Compound	Space group	System	Method	Result	measured
half-Heusler HfNiSn	F-43m	-	SevenNet-0 (machine-learned potential)	v<sub>L</sub> (polycrystal) 4.034 km/s; transverse sound velocity v<sub>t</sub> of the polycrystalline aggregate 1.758 km/s; elastic Debye temperature θ<sub>D</sub> 221.4 K	-
monoclinic Si<sub>5</sub>GeN<sub>8</sub>	Cc, #9	-	GGA-PBEsol	conduction-band effective mass 0.51 m_0	-
trigonal Ga<sub>3</sub>As<sub>2</sub>Sb	P-3m1, #164	-	SCAN	density of states N(E) averaged over approximately E<sub>F</sub> ± 0.2 eV 0.399 states/eV per atom	-
Ga2BNAs2	P3m1	-	r²SCAN	atomic volume 15.8 Å^3/atom	-
TaMo3Se7Te	P3m1	-	r2SCAN+D3(BJ)	atomic volume 21.4 Å^3/atom	-
Ca2Au3Ga	R-3m	-	BEEF-vdW	formation energy from the elements -0.59 eV per atom	-
rhombohedral GeSiC<sub>2</sub>	R3m, #160	under 3 GPa	HSE	calculated E<sub>g</sub> 0.00 eV	-
Ni3N	P6322	-2% uniaxial strain along [11-20]	r²SCAN	lattice constant c 4.279 Å; mass density 8.231 g/cm^3; average nearest-neighbor distance 1.860 Å; shortest Ni–neighbor distance in the first coordination shell 1.857 Å; maximum first-shell bond length around nickel 1.871 Å; average strain perpendicular to the loading direction 0.744 %	unstrained Ni3N (P6322): a = 4.594, c = 4.325 Å (powder X-ray diffraction); unstrained Ni3N (hexagonal, P6322): density 7.66 g/cm³
SrMgAg2In2	P-3m1	+0.5% biaxial strain in the (0001) plane	HSE	calculated E<sub>g</sub> 0.00 eV	-
orthorhombic AlGaB<sub>4</sub>	Immm, #71	-	HSE	density of states N(E) averaged over approximately E<sub>F</sub> ± 0.2 eV 0.117 states/eV per atom	-
Ba2Ag4In3Ga	P-4m2	-0.5% uniaxial strain along [110]	r²SCAN	atomic volume 26.2 Å^3/atom	-
tetragonal ScPt<sub>2</sub>Hg	P4/mmm, #123	-	r²SCAN	B<sub>0</sub> 164 GPa	-